Formula	Symmetry	Case	experiment	Method	Remark	Result
monoclinic Sn₃Cu₂Ag₁₀Sb	Pm	ε_[010] = -1.6%, uniaxial	-	r²SCAN	-	mean density of states in a window of roughly ±0.4 eV centred on EF 0.242 states/eV per atom; strain energy 1.122 meV/atom; uniaxial stress (tension positive) -1.290 GPa
trigonal Nb₂S₂SeTe	P3m1	P3m1-type order, 8% pairs of dissimilar atoms	-	PBE+D3(BJ)	-	mean density of states in a window of roughly ±0.4 eV centred on EF 0.699 states/eV per atom; configurational energy relative to the ordered P3m1 structure containing 23% unlike pairs -14.08 meV/atom
orthorhombic MoWSn₂Se₈	Imm2	ε_[001] = +2.4%, uniaxial	-	PBEsol	-	mean density of states in a window of roughly ±0.4 eV centred on EF 0.261 states/eV per atom
Ta5VC2N4	Cm	-	-	r²SCAN	-	mean density of states in a window of roughly ±0.4 eV centred on EF 0.214 states/eV per atom
In3As2Sb	P2/m	-	-	PBEsol	-	mean density of states in a window of roughly ±0.4 eV centred on EF 0.507 states/eV per atom
TaReTe4	P-3m1	at 6 GPa	-	LDA	-	mean density of states in a window of roughly ±0.4 eV centred on EF 0.777 states/eV per atom
orthorhombic AgSi₄	Fmmm	-	-	PBEsol	-	mean density of states in a window of roughly ±0.4 eV centred on EF 0.331 states/eV per atom; ω_max(Γ) of the simulation cell 451.2 1/cm
L10 NiPd	-	-	-	LDA	-	mean density of states in a window of roughly ±0.4 eV centred on EF 1.540 states/eV per atom; spin polarisation near the Fermi level -53.08 %; maximum local spin moment 0.781 μB
WCrO4	Cmmm	-	-	RPBE	doubtful	mean density of states in a window of roughly ±0.4 eV centred on EF 0.182 states/eV per atom
orthorhombic VNb₂HfO₈	Cmmm	ε_[001] = -0.8%, uniaxial	-	PBEsol	doubtful: the average over energy may be far from the value at the Fermi level itself, and can even change the other way	mean density of states in a window of roughly ±0.4 eV centred on EF 0.402 states/eV per atom
hexagonal WZrN₂	P-6	biaxially strained by -3% in the (0001) plane	-	r²SCAN	-	mean density of states in a window of roughly ±0.4 eV centred on EF 0.144 states/eV per atom; strain energy 43.06 meV/atom; direction-averaged in-plane stress σip (positive for tension) -19.75 GPa
trigonal SnGeSi₂Se₈	P3	-	-	PBE	-	mean density of states in a window of roughly ±0.4 eV centred on EF 0.332 states/eV per atom
tetragonal SRO	P4/mmm	-	SrRuO3 (Pnma): ordered moment 1.4 μB (for Ru, neutron powder diffraction)	PBE	-	mean density of states in a window of roughly ±0.4 eV centred on EF 0.618 states/eV per atom; maximum local spin moment 1.101 μB
NbWTi2O8	Pm	+2.4% biaxial strain in the (100) plane	-	PBE	-	mean density of states in a window of roughly ±0.4 eV centred on EF 0.482 states/eV per atom
ThCr2Si2-type Co₂LaP₂	-	↑↓↑↓ spin stacking of (100) planes	Co2LaP2 (tetragonal ThCr2Si2-type, I4/mmm): ordered moment 0.44 μB (for Co, neutron powder diffraction)	PBEsol	-	mean density of states in a window of roughly ±0.4 eV centred on EF 0.799 states/eV per atom; maximum local spin moment 0.000 μB; E − E(FM start) 3.03 meV per Co atom
monoclinic NbTaCN	Cm	Cm-type order, 75% pairs of dissimilar atoms	-	PBE	-	mean density of states in a window of roughly ±0.4 eV centred on EF 0.503 states/eV per atom